monoclinic Al2 Ga1 In1 N5 Sc1 [Cm] by DFT-LDA → computed band gap 2.3 eV
(101̄0)-oriented rhombohedral C1 N1 Ti2 surface [R3̄m], 4.4 Å film by GGA-PBE → computed band gap 0.0 eV
(112̄0)-oriented trigonal Ge3 Sn1 surface [P3m1], 6.2 Å film, hydrogen-capped by rSCAN → computed band gap 2.0 eV
(110)-oriented tetragonal Co1 Ni1 surface [P4/mmm], 3.5 Å film by GGA-PBEsol → computed band gap 0.0 eV
Ag (silver), thin film exposing the (101̄0) face, about 7 Å thick, with Al for the outermost Ag by LDA (VWN) → computed band gap 0.0 eV
orthorhombic Sr₂CuO₃ (distrontium cuprate) [Immm], (001) surface plane, 6.3 Å film by PBEsol+D3(BJ) → computed band gap 0.0 eV [experimental value: bulk Sr2CuO3 (Immm): optical gap 1.5 eV (roughly, the absorption edge, at an unstated temperature)]
HfGeO4 [P2/c] by PBE0 → computed band gap 5.9 eV
tetragonal barium titanate [P4mm] by GGA-PBEsol → computed band gap 1.8 eV [experimental value: band gap 3.3 eV (n-type)]
rhombohedral Ge1 Sb2 Se4 [R3m] by rev-vdW-DF2 → computed band gap 0.3 eV
(001)-oriented monoclinic Nb1 Ni1 O4 surface [P2/c], 9.9 Å film by optB88-vdW → computed band gap 0.3 eV
(101)-oriented tetragonal Co1 Ir1 Si4 surface [P4/mmm], 9.6 Å film by GGA-PBE → computed band gap 0.0 eV
monoclinic Bi4 S1 Se3 Te2 [C2/m], two-dimensional (2D) nanosheet, 1 layer by PBE0@PBE → computed band gap 1.9 eV
Ta2O5 [Cmmm], (110) surface, 11.0 Å film by PBE0@PBE → computed band gap 4.9 eV [experimental value: bulk Ta2O5 (phase not stated): band gap 3.9 eV]
In3Ga3As4PSb [Pm] by GGA-PBE → computed band gap 0.0 eV
monoclinic Bi1 Ga1 O3 [C2/m] by GGA-PBE → computed band gap 1.7 eV
AuAlSe2 [Pmn21], sheet, 1 layer by HSE06@PBE → computed band gap 1.4 eV